When the (110) surface of RuPtNi2 [P4/mmm] (11.2 Å film) is calculated with WC (remark: doubtful: it includes the strain energy of another functional's geometry), the surface energy per unit area is 2.89 J m⁻².
When monoclinic TaSnPt$_{2}$Se$_{8}$ [Pm] is calculated with rVV10, the formation energy from the elements is -0.41 eV atom⁻¹.
We ran GGA-PBEsol on the orthorhombic Pd$_{8}$AuIn$_{2}$ (001) surface [Immm] (12.0 Å film) and found that its N(E) within ~0.2 eV of E$_{F}$ is 0.783 states/eV per atom.
When Mn substituting for W (Mn$_{\mathrm{W}}$) in 2H-tungsten(IV) sulfide (1 in 8) is calculated with rVV10, the total spin magnetic moment of the cell is 1 Bohr magnetons and the highest spin moment of any atom is 1.139 Bohr magnetons.
When the tetragonal TiNi$_{2}$Si$_{3}$ (101) surface [I4/mmm] (11.0 Å film) is calculated with r²SCAN, the workfunction is 4.55 eV.
When rhombohedral SrNbO$_{3}$ [R$\bar{3}$m] is calculated with vdW-DF-C09, the N(E) within ~0.4 eV of E$_{F}$ is 0.238 states/eV per atom.
We ran GGA-PBEsol on TiNiCo2Al10 [I4/mmm] and found that its volume is 14.7 Å³ per atom.
When cotunnite-type MnF2 [Pnma] is calculated with N12 (remark: not the ground state), the net magnetic moment μ is 1.67 μB/atom.
When the (11-20) surface of La2AgIn3 [P3m1] (9.8 Å film) is calculated with r²SCAN+SOC, the workfunction is 3.67 eV.
When Ge substituting for As (Ge$_{\mathrm{As}}$) (site 2 of 3) in orthorhombic Al$_{7}$As$_{5}$Sb$_{2}$ [Imm2] (20% Ge) is calculated with HSE (remark: doubtful), the calculated largest eigenvalue gap in the neighborhood of the Fermi level is 0.518 eV.
When a sheet of Hf2SSe3 [Pmn21] (3 layers) is calculated with LDA (remark: doubtful), the valence band maximum below the vacuum level is 5.71 eV.
We ran r²SCAN+rVV10 on a two-dimensional (2D) nanosheet of monoclinic ordered NiSe$_{1.5}$S$_{0.5}$ [C2/m] (2 layers) and found that its workfunction is 5.24 eV.
When neutral antisite As on the Se sublattice (As$_{\mathrm{Se}}$) in rhombohedral Y$_{8}$As$_{4}$PSe$_{3}$ [R$\bar{3}$m] (32-atom cell) is calculated with r²SCAN, the N(E) within ~0.4 eV of E$_{F}$ is 0.253 states/eV per atom.
We ran HISS on Sb substituting for Ta (Sb$_{\mathrm{Ta}}$) (next to 3 S and 3 Se) in trigonal Ta$_{2}$Mo$_{2}$S$_{5}$Se$_{3}$ [P3m1] (1 in 6) and found that its N(E) within ~0.4 eV of E$_{F}$ is 0.257 states/eV per atom.
We ran r²SCAN on P substituting for Te (P$_{\mathrm{Te}}$) in hexagonal zirconium monotelluride [P$\bar{6}$m2] (1 in 18) and found that its lattice parameter along the a axis is 3.794 Å, its c is 3.847 Å, its mean dopant–neighbour distance over the 6 closest atoms is 2.761 Å and its change in cell volume per atom is -1.138 %.
We ran SCAN0 on LN-type zinc metatitanate and found that its calculated largest eigenvalue gap in the neighborhood of the Fermi level is 5.622 eV and its calculated energy separation between the highest filled and lowest empty states is 5.622 eV. Measurements on ZnTiO3 (R-3) find a band gap of 3.1 eV.
When rhombohedral ScHfN$_{2}$ [R$\bar{3}$m] is calculated with r²SCAN, the lattice parameter along the a axis is 3.189 Å and the c is 15.63 Å.
When Tl2MnSnCl6 [R-3] is calculated with r²SCAN (remark: not the ground state), the lattice parameter along the a axis is 7.511 Å and the c is 17.52 Å.
We ran r²SCAN+SOC on ScZn2Ga [P4/mmm] and found that its N(E) within ~0.4 eV of E$_{F}$ is 0.504 states/eV per atom.
We ran HSE on neutral antisite vanadium on the Pd sublattice in tetragonal VPt$_{2}$Pd [P4/mmm] (32-atom cell, from the pure elements) (remark: doubtful: it includes the strain energy of another functional's geometry) and found that its formation energy is -1.15 eV.
When the tetragonal Zr$_{2}$MoGe$_{2}$ (100) surface [P4/mbm] (10.2 Å film) is calculated with MACE-MPA-0 (machine-learned potential), the surface energy per unit area is 2.10 J m⁻².
When tetragonal Y$_{2}$Pt$_{4}$Al$_{3}$Ge [P$\bar{4}$m2] is calculated with r²SCAN, the lattice parameter along the a axis is 4.162 Å and the c is 10.49 Å.
We ran GGA-PBEsol on Ba2Pt6AlP [R-3m] and found that its N(E) within ~0.4 eV of E$_{F}$ is 0.380 states/eV per atom.
We ran r²SCAN on monoclinic Ti$_{2}$ZrMoSe$_{3}$S$_{5}$ [Cm] and found that its calculated energy band gap is 0.00 eV.
We ran LDA on the rhombohedral Mg$_{2}$Zn$_{3}$Se$_{2}$Te$_{3}$ (11$\bar{2}$0) surface [R3m] (4.3 Å film) and found that its calculated energy band gap is 2.36 eV.
We ran MACE-MPA-0 (machine-learned potential) on trigonal Ba$_{3}$Zr$_{2}$PbO$_{9}$ [P$\bar{3}$m1] and found that its formation energy from the elements is -2.87 eV atom⁻¹.
When orthorhombic InSbSe$_{3}$ [Cmc2$_{1}$] is calculated with GW (G0W0@PBEsol), the calculated min. direct gap is 1.389 eV. Experiment gives InSbSe3 (Pnma) a band gap of 0.92 eV (optical measurement).
We ran HSE on the orthorhombic KLiO (001) surface [Cmce] (9.6 Å film) and found that its calculated energy band gap is 3.19 eV.
We ran optB88-vdW on a sheet of Hf2TiSe4Te2 (remark: doubtful) and found that its workfunction is 5.27 eV.
We ran r²SCAN+D3(BJ) on In substituting for Ge (In$_{\mathrm{Ge}}$) (next to 6 Se) in triclinic Sn$_{2}$Ge$_{2}$SSe$_{7}$ [P1] (1 in 4) and found that its lattice parameter along the a axis is 3.710 Å, its lattice parameter b is 6.412 Å, its c is 12.94 Å, its mean dopant–neighbour distance over the 6 closest atoms is 2.717 Å and its change in cell volume per atom is 1.424 %.
When Ce substituting for Y in 2H-YCuO2 [P63/mmc] (1 in 8) is calculated with HSE (remark: doubtful: it includes the strain energy of another functional's geometry), the ΔE$_{sub}$ is -0.16 eV.
When the (100) surface of Cu3InSe4 [I-42m] (8.4 Å film) is calculated with r²SCAN, the N(E) within ~0.2 eV of E$_{F}$ is 0.618 states/eV per atom.